Computed values

Fe4Co2PdNi in Amm2; DFT (PBEsol); theoretical VBM–CBM gap 0.00 eV
tetragonal Mn<sub>4</sub>Co<sub>5</sub> in No. 139; hybrid DFT (HSE06); formation enthalpy -0.17 eV atom⁻¹
Zn2Pb3SnS6 in P3m1; DFT (LDA) (remark: doubtful: it includes the strain energy of another functional's geometry); formation enthalpy -0.68 eV atom⁻¹
TlSe-type thallium indium diselenide; GW (G₀W₀@PBE); theoretical VBM–CBM gap 1.35 eV; vs expt.: band gap = 1.21 eV (single crystal, indirect)
MgAl2Se2Te2 in C2; HSE03; theoretical min. direct gap 2.611 eV
monoclinic Be<sub>2</sub>Cd<sub>2</sub>Se<sub>3</sub>Te in No. 5; HSEsol; theoretical min. direct gap 2.324 eV
HfCrNi6 in Pmm2; DFT (PBEsol); density of electronic states g(E) within roughly 0.4 eV on either side of the Fermi level 0.974 states/eV per atom; maximum local spin moment 1.476 μ_B
monoclinic Mg<sub>3</sub>CdHf<sub>4</sub>Pd<sub>6</sub> in No. 6; rVV10; volume per atom 19.4 Å3/atom
cubic RhPtNiGa in No. 216, biaxially strained by +2.25% in the (110) plane; DFT (PBEsol); orbital contribution to the magnetic moment of the most magnetic element 0.045 μ_B; E<sub>strained</sub> − E<sub>unstrained</sub> 13.21 meV atom⁻¹; avg. in-plane stress (+ = tension) 6.881 GPa
Ga5Al3TeSe7 in P3m1, -0.75% biaxial strain in the (0001) plane; SCAN; theoretical VBM–CBM gap 0.68 eV
monoclinic Cs<sub>2</sub>BaCdAs<sub>2</sub> in No. 5; DFT (r2SCAN); total-energy difference E − E(ordered P-4m2) -6.720 meV atom⁻¹
hexagonal RbCsSc<sub>2</sub>S<sub>4</sub> in No. 187; TM; conduction-band effective mass 0.59 m₀
monoclinic Al<sub>2</sub>SeSCl<sub>2</sub> in No. 6, under uniaxial strain of +2.4% in the [010] direction; rev-vdW-DF2; conduction-band effective mass 0.33 m₀
hexagonal Hf<sub>4</sub>C<sub>2</sub>AsSe in No. 187, biaxially strained by -2.25% in the (0001) plane; DFT (LDA); density of electronic states g(E) within roughly 0.2 eV on either side of the Fermi level 0.298 states/eV per atom
triclinic Ti<sub>2</sub>Mo<sub>8</sub>AlNi in No. 2; PET-OMat-S (machine-learned potential); volume per atom 15.4 Å3/atom
Pb2ZnSe2Te in I-4m2; AM05; lowest zone-center optical phonon frequency (negative if imaginary) -27.94 cm⁻¹
rhombohedral MgHg<sub>3</sub>SeTe<sub>3</sub> in No. 160; DFT (PBEsol); shear modulus (VRH average) 13.82 GPa; modulus of elasticity (Hill average) 37.34 GPa; elastic tensor component C<sub>11</sub> 66.80 GPa; elastic tensor component C<sub>12</sub> 34.20 GPa; elastic tensor component C<sub>13</sub> 27.26 GPa; elastic tensor component C<sub>33</sub> 65.04 GPa
tetragonal Pb<sub>2</sub>ZnMoO<sub>6</sub> in No. 87; WC (remark: doubtful); harmonic average of the effective mass of holes over crystal directions 0.564 m₀
trigonal RbMgCrCl<sub>6</sub> in No. 149; DFT (LDA); theoretical VBM–CBM gap 1.61 eV
orthorhombic Mg<sub>3</sub>In<sub>2</sub>Ge<sub>3</sub> in No. 71; DFT (r2SCAN); mass density 5.111 g/cm³; ⟨d<sub>NN</sub>⟩ 2.928 Å; lattice constant a 3.898 Å; b lattice parameter 4.223 Å; c 20.55 Å; mean Ge-site bond distance (CN = 12) 3.071 Å
orthorhombic Cs<sub>3</sub>AuGe<sub>4</sub> in No. 59, biaxially strained by +1.2% in the (001) plane; MACE-MPA-0+D3(BJ) (machine-learned potential); E<sub>strained</sub> − E<sub>unstrained</sub> 1.205 meV atom⁻¹; avg. in-plane stress (+ = tension) 0.434 GPa
Ir2Ga2Sn in P-3m1; DFT (PBEsol); theoretical VBM–CBM gap 0.00 eV
orthorhombic zinc sulfide (ZnS) in No. 63; r2SCAN0+SOC; theoretical VBM–CBM gap 2.17 eV; vs expt.: ZnS (β, zincblende, F-43m): band gap = 3.84 eV
rhombohedral antimony telluride (Sb<sub>2</sub>Te<sub>3</sub>) in No. 166, biaxially strained by -1.5% in the (10-10) plane; r2SCAN+D3(BJ); volume per atom 31.2 Å3/atom
rhombohedral Fe<sub>6</sub>Si in No. 166, pressure: 2.5 GPa; OFR2; magnetic moment per atom 1.75 Bohr magnetons per atom
orthorhombic LuSe<sub>2</sub> in No. 59, under uniaxial strain of -1.5% in the [100] direction; DFT (PBEsol) (remark: doubtful: the k-mesh, or the interpolation on it, may be too coarse); E<sub>strained</sub> − E<sub>unstrained</sub> 1.488 meV atom⁻¹
wurtz-stannite Ag<sub>2</sub>CdGeS<sub>4</sub>; hybrid DFT (HSE06); theoretical min. direct gap 1.805 eV; median photon energy hν for optical transitions 6.707 eV; vs expt.: Ag2CdGeS4 (Pna21): optical gap = 2.32 eV (at an unstated temperature, by diffuse reflectance spectroscopy)
InVO4 in I41/a, +1.5% shear strain between [100] and [001]; PET-OMAD-S (machine-learned potential); E<sub>strained</sub> − E<sub>unstrained</sub> 0.190 meV atom⁻¹; shearing stress (τ) 0.413 GPa
InCu2Sn4 in R-3m; BEEF-vdW (remark: doubtful: it includes the strain energy of another functional's geometry); formation enthalpy 0.07 eV atom⁻¹
spinel CuRh<sub>2</sub>Se<sub>4</sub>; DFT (LDA); formation enthalpy -0.40 eV atom⁻¹
cubic BaSrScTiO<sub>6</sub> in No. 216; PBEsol+SOC; theoretical VBM–CBM gap 0.00 eV
CsCl-type VRu, under uniaxial strain of -1.2% in the [111] direction; AM05; density of electronic states g(E) within roughly 0.2 eV on either side of the Fermi level 1.588 states/eV per atom; Fermi-surface average of v<sub>F</sub> 3.120 10⁵ m/s; E<sub>strained</sub> − E<sub>unstrained</sub> 1.843 meV atom⁻¹; applied uniaxial stress (σ > 0 for tension) -3.738 GPa